formula  symmetry  system  theory  result  measured
rhombohedral DyKTe2  R-3m  -  r2SCAN  mean atomic volume 35.9 Å³ per atom  -
Bi$_2$CuAu$_2$Co  C2/m, no. 12  -  PBEsol  mean Bi-site bond distance (CN = 9) 2.939 Å  -
CuNaKRbF$_6$  F$\bar{4}$3m, no. 216  -  PBEsol  E$_{form}$ -2.29 eV atom⁻¹  -
Ga$_2$MgTe$_4$  C2, no. 5  -  HSE12  median energy of optical transitions 5.274 eV  -
V$_3$Si$_4$C$_7$  R3m, no. 160  P = 7.5 GPa  r2SCAN  DOS within ~0.4 eV of E$_F$ 0.300 states/eV per atom  -
cubic Mn$_7$LaO$_{12}$  -  P = 2 GPa  PBEsol  magnetization M 1.35 Bohr magnetons per atom  Mn7LaO12 (C2/m): net moment = 0.2 μB/atom (a remanent moment, at a low temperature, by magnetisation measurements, on a polycrystal)
Cd4ZnS5  I-4m2  -  BEEF-vdW  shear sound speed (polycrystalline) 2.026 km/s; Debye temperature from elastic constants 230.9 K  -
Ni$_2$Pd$_6$Fe  Fmmm, no. 69  biaxially strained by +1.2% in the (001) plane  PET-OMat-S (machine-learned potential)  strain energy E$_s$ 2.155 meV atom⁻¹; average in-plane stress (tensile positive) 2.003 GPa  -